When La₃Rh₂CdGa₂ (Amm2) is calculated with PET-OMAD-S (machine-learned potential), the volume is 23.0 Å³ per atom.
We ran PBEsol+D3 on C14Cl8S2 (P21/c) (remark: doubtful: it includes the strain energy of another functional's geometry) and found that its energy of formation is -0.02 eV per atom.
We ran r²SCAN on Sc₃Ti₃FeBiSb (P-62c) and found that its energy of formation is -0.49 eV per atom.
We ran r²SCAN+D3(BJ) on Ga3B5N5P3 (P3m1) and found that its volume is 10.9 Å³ per atom.
We ran DD-r²SCANH on CS2 (Pnma) and found that its calculated band gap is 5.80 eV.
We ran r²SCAN on B5PN2Sb2 (I-4m2) and found that its volume is 11.4 Å³ per atom.
When Tl2TeS4 (C2/m) is calculated with r²SCAN+D3(BJ), the mean electron mass is 0.37 electron masses.
When lead(II) carbonate (Pmmn) is calculated with r²SCAN, the volume is 12.4 Å³ per atom. In the lab, PbCO3 (Pnma) shows a volume of 13.50 Å³/atom (diffraction).
When ordered Sn₀.₂₅Si₀.₇₅Pb₂ (P3m1) is calculated with r²SCAN (remark: doubtful: it includes the strain energy of another functional's geometry), the energy of formation is 0.39 eV per atom.
We ran LAK on Al₃B₃N₄As₂ (P3m1) (fixed Al₃B₃N₄P₂ cell) and found that its calculated band gap is 0.00 eV.
When Fe₂PtMnNi₄ (P4/mmm) is calculated with MACE-MPA-0 (machine-learned potential), the bulk modulus is 183 GPa.
When LuTiNO2 (Imma) is calculated with WC (remark: doubtful: it includes the strain energy of another functional's geometry), the energy of formation is -2.63 eV per atom.
We ran r²SCAN on L21 ScCo₂Sn and found that its net moment is 0.29 μB per atom. In the lab, ScCo2Sn (Fm-3m) shows a saturation moment per atom of 0.255 μB (at 4.2 or 5 K).
When WNb₄ (C2/m) (fixed WMo₄ cell) is calculated with r²SCAN, the mean distance to the nearest neighbour is 2.713 Å and the mean distance from the Nb site to its 8 nearest neighbours is 2.737 Å.
When InGa₆Sb₅As₂ (R3m) (+1.5% biaxial strain parallel to (0001)) is calculated with GGA-PBEsol, the volume is 28.3 Å³ per atom.
We ran GGA-PBEsol on TaNi₂Pd (Pmmn) and found that its volume is 13.0 Å³ per atom.